Calculated properties

We ran PBEsol on V3Ru2 in P4/mmm (+1% biaxial strain in the (110) plane) and found that its volume is 13 Å³ per atom. We ran PBEsol on TiSi2O6 in C2 and found that its volume is 15 Å³ per atom. When Yb3Ag2HgGe3 in Cm is calculated with r²SCAN, the volume is 21 Å³ per atom. When BaIrPtO6 in P312 (+1% biaxial strain parallel to (0001)) is calculated with HSE06, the volume is 15 Å³ per atom. When sodium hexafluoroiridate(IV) in P-31m (P = 15 GPa) is calculated with PBEsol, the volume is 11 Å³ per atom. When KTlI2 in R-3m (at 4 GPa) is calculated with PBEsol, the volume is 35 Å³ per atom. We ran PET-OMat-S (machine-learned potential) on PbCdZnSe3 in P3m1 and found that its volume is 31 Å³ per atom. When Ti3W3Al2C4 in P3m1 is calculated with MACE-MPA-0 (machine-learned potential), the volume is 12 Å³ per atom. When α-tungsten hexachloride is calculated with r²SCAN+D3(BJ), the volume is 25 Å³ per atom. When WCl6 (R-3) is measured, the volume is 25.50 Å³/atom (diffraction). When Sb2B2P3As in P3m1 is calculated with OFR2, the volume is 18 Å³ per atom. We ran PET-OMat-S (machine-learned potential) on Zn2LaAuTe4 in P2/m (P = 3 GPa) and found that its volume is 26 Å³ per atom. We ran r²SCAN on Ca3Cu3As2Sb in P-62m and found that its volume is 20 Å³ per atom. We ran r²SCAN on Co4P4Se3S in R3 and found that its volume is 14 Å³ per atom. We ran PET-OMat-S (machine-learned potential) on Sr2CaB2Se6 in C2/m and found that its volume is 27 Å³ per atom. When Ti3Sn in Pm-3m (+0.8% biaxial strain parallel to (001)) is calculated with vdW-DF2, the volume is 19 Å³ per atom. When Mn5ZnGa4 in P4/mmm is calculated with SevenNet-0 (machine-learned potential), the volume is 13 Å³ per atom. When Pt2Sn3 in P21/m is calculated with MACE-MPA-0 (machine-learned potential), the volume is 23 Å³ per atom. When Pt2Sn3 (P63/mmc) is measured, the volume is 21.08 Å³/atom (diffraction). We ran r²SCAN on Nb4V2Mo3 in P-3m1 (-2% biaxial strain parallel to (0001)) and found that its volume is 16 Å³ per atom. We ran optB86b-vdW on In3P2Sb in I4/mmm and found that its volume is 24 Å³ per atom. We ran r²SCAN on CuAgGa2Se4 in Aem2 and found that its volume is 23 Å³ per atom. When Y4Zn4AlPb in P4/m (-0.8% biaxial strain parallel to (100)) is calculated with PBEsol, the volume is 21 Å³ per atom. When Si4AsN3O2 in P1 (ordering with P1 symmetry, 46% of pairs unlike) is calculated with r²SCAN, the volume is 13 Å³ per atom. When Ti5CrMn6 in Immm (at 5 GPa) is calculated with vdW-DF-C09, the volume is 12 Å³ per atom. When ZnAl5 in Cmmm is calculated with PBEsol, the volume is 16 Å³ per atom.